Computed values

[DFT (PBE)] GaAlNAs [R3m]: formation energy from the elements = -0.2 eV atom⁻¹
[PBE+U] GeCr4O7 [P6_3]: formation energy from the elements = -2.0 eV atom⁻¹
[PET-OMAD-S (machine-learned potential)] Al2Pb [I4/mmm] (remark: doubtful: it relaxed to a cell whose proportions differ from the given one's by over 8%): formation energy from the elements = 0.2 eV atom⁻¹
[DFT-LDA] NbMo2CN2 [P-6m2] (remark: doubtful: it includes the strain energy of another functional's geometry): formation energy from the elements = -1.1 eV atom⁻¹
[DFT (PBE)] TbNi3Ga2 [P6/mmm]: formation energy from the elements = -0.5 eV atom⁻¹
[DFT (PBE)] FeCu [P4/mmm] (remark: doubtful: it includes the strain energy of another functional's geometry): formation energy from the elements = 0.1 eV atom⁻¹ [experiment: FeCu (alloy, Fm-3m): formation enthalpy 25.99 kJ/mol, or 0.1347 eV/atom (DSC heat of decomposition into Fe and Cu)]
[DFT (PBE)] Ti3Cr7Si6 [P-62m]: formation energy from the elements = -0.4 eV atom⁻¹
[DFT (PBE)] NiCuAl [Imm2]: formation energy from the elements = -0.3 eV atom⁻¹
[PET-OMat-S (machine-learned potential)] YAl7N8 [P4/mmm]: formation energy from the elements = -1.2 eV atom⁻¹
[DFT (PBE)] InGaAsBi [R3m]: formation energy from the elements = -0.1 eV atom⁻¹
[DFT (PBE)] In3AlP2As2 [Pm]: formation energy from the elements = -0.3 eV atom⁻¹
[PBE+D3(BJ)] MoReP2Cl2 [P-6m2]: formation energy from the elements = 0.2 eV atom⁻¹